Computed values

* PTe3 (R-3m, rhombohedral): r²SCAN+rVV10 calculated E_gap 0.00 eV
* CdO2Tl2 (R-3m, rhombohedral): r²SCAN+rVV10 magnetic moment 0.00 μB/atom
* Ru3Sc5 (P63/mcm, hexagonal): r2SCAN magnetic moment 0.00 μB/atom
* KOH·4H2O (P21/c, monoclinic): r²SCAN+rVV10 magnetic moment 0.00 μB/atom
* KLiPdS2 (C2/m, monoclinic): r²SCAN+rVV10 magnetic moment 0.00 μB/atom
* LaSnZr (I4/mmm, tetragonal): PBE highest magnetic moment on any atom 0.24 Bohr magnetons, spontaneous magnetization 0.13 T, abs(P(EF)) 0.0 %, energetic preference for ferromagnetism over the lowest-lying alternative ordering 20 meV per magnetic atom
* Au2SbY5 (I4/mcm, tetragonal): PBE calculated density 7.45 g/cm3, energy above the lowest-energy combination of other phases 11 meV/atom, cohesive energy 4.51 eV per atom, density of states at the Fermi level 0.91 per eV per atom
* ClI2O3S (P-1, triclinic): HSE06+D3 calculated E_gap 0.94 eV
* IrLuRuSn (F-43m, cubic): r2SCAN formation energy per atom -0.62 eV per atom
* TlSbTe2 (P-1): r²SCAN+rVV10 cell volume per atom 34.0 Å3/atom [measured: TlSbTe2 (R-3m): volume 32.93 Å³/atom (diffraction)]
* AlLiN4Si2 (Cmc21, orthorhombic): PBE calculated density 3.10 g/cm3, cohesive energy 5.54 eV per atom
* LiO4Re (P31c, trigonal): r²SCAN+rVV10 cell volume per atom 22.0 Å3/atom [measured: LiO4Re (P-1): volume 14.47 Å³/atom (diffraction)]